Computed values

We ran DFT-PBEsol on NbCrN₂ (space group P4/mmm) and found that its net spin moment is 0.58 μB per atom.
As measured, LaCo5 (P6/mmm) at ambient pressure has a saturation moment per atom of 1.21 μB. We ran DFT-PBEsol on CaCu5-type LaCo₅ (pressure: 6 GPa) and found that its net spin moment is 1.09 μB per atom.
We ran DFT-r2SCAN on Mn₃WO₆ (space group P-1) and found that its net spin moment is 0.00 μB per atom.
When WVO₄ (space group P2/m) is calculated with DFT-PBE, the net spin moment is 0.00 μB per atom.
When Co₂NCl (space group P3m1) (using the Co₂NBr cell parameters) is calculated with DFT-r2SCAN, the net spin moment is 1.00 μB per atom.
When Pr₂NiTiO₆ (space group Fm-3m) (pressure: 4 GPa) is calculated with RPBE+U, the net spin moment is 0.60 μB per atom.
We ran PBE+U on V₄Cr₂Co₃O₁₈ (space group P-1) and found that its net spin moment is 0.18 μB per atom.
When WVS₃Te (space group P3m1) is calculated with DFT-PBEsol, the net spin moment is 0.09 μB per atom.
We ran DFT-r2SCAN on kappa-Fe₃AlC and found that its net spin moment is 1.16 μB per atom.
When Li₂VNiS₄ (space group C2/m) is calculated with DFT-PBEsol, the net spin moment is 0.08 μB per atom.
In the lab, FeRh (Pm-3m) shows a saturation moment per atom of 1.85 μB (CsCl-type, polycrystal, 52.0 at.% Rh; high-temperature ferromagnetic phase, extrapolated to 0 K, magnetization). We ran DFT-PBEsol on CsCl-type FeRh and found that its net spin moment is 2.10 μB per atom.
We ran PBE+U on Mn₂CoF₉ (space group P-3m1) and found that its net spin moment is 1.00 μB per atom.
We ran DFT-r2SCAN on MgMn₆Sn₆ (space group P6/mmm) and found that its net spin moment is 1.37 μB per atom.
When NiO (space group R-3m) ([11-20] axis strained uniaxially by +1.5%) is calculated with DFT (LDA), the net spin moment is 0.00 μB per atom.
When Li2VSe2 (space group P-4m2) (spins ferromagnetic) is calculated with LAK, the net spin moment is 0.60 μB per atom.
We ran BLYP on Nb₂VN₃ (space group Immm) and found that its net spin moment is 0.25 μB per atom.
When V₂WCo₉ (space group R3m) is calculated with DFT-PBE, the net spin moment is 0.00 μB per atom.
When FeCo₇ (space group Cmm2) ([010] axis strained uniaxially by -1%) is calculated with DFT-PBE, the net spin moment is 1.70 μB per atom.
When double perovskite La₂CoRuO₆ is calculated with PBE+U, the net spin moment is 0.10 μB per atom.
When CoPtNi (space group Imm2) (-2% (001) biaxial strain) is calculated with DFT (LDA), the net spin moment is 0.91 μB per atom.
When YVSe₂Te₂ (space group P-6m2) (using the ScVSe₂Te₂ cell parameters) is calculated with PBE+D3(BJ), the net spin moment is 0.20 μB per atom.
We ran DFT-HSE06 on VFeP₂S₆ (space group C2) and found that its net spin moment is 0.10 μB per atom.
When TaMo₃S₅Se₃ (space group P3m1) (+3% (0001) biaxial strain) is calculated with rev-vdW-DF2, the net spin moment is 0.03 μB per atom.
We ran PBE+U on RbNiZrF₇ (space group Cmcm) and found that its net spin moment is 0.20 μB per atom.
We ran DFT-r2SCAN on Na2AgFeO3 (space group P21/c) and found that its net spin moment is 0.00 μB per atom.
When Ni3Fe (Pm-3m) is measured, the saturation moment per atom is 1.183 μB (magnetic induction). When Ni₃Fe (space group I4/mmm) is calculated with BLYP, the net spin moment is 1.12 μB per atom.
When AgCrGeO4 (space group P6222) is calculated with DFT-r2SCAN, the net spin moment is 0.43 μB per atom.
When Co2FeAl (L2_1, Fm-3m) is measured, the saturation moment per atom is 1.32 μB (4 K). We ran DFT-PBE on Co2FeAl (space group Cmmm) (Cmmm order with 50% unlike pairs) and found that its net spin moment is 1.24 μB per atom.
When RuCoAg₂ (space group Fm-3m) is calculated with DFT-PBEsol, the net spin moment is 0.84 μB per atom.
When ReMoTe₄ (space group P-6m2) is calculated with DFT-PBE, the net spin moment is 0.09 μB per atom.
When GaCrP (space group P-62m) is calculated with DFT-PBEsol, the net spin moment is 0.14 μB per atom.
We ran DFT-PBE on hexagonal FeSe (space group P6₃/mmc) and found that its net spin moment is 1.19 μB per atom.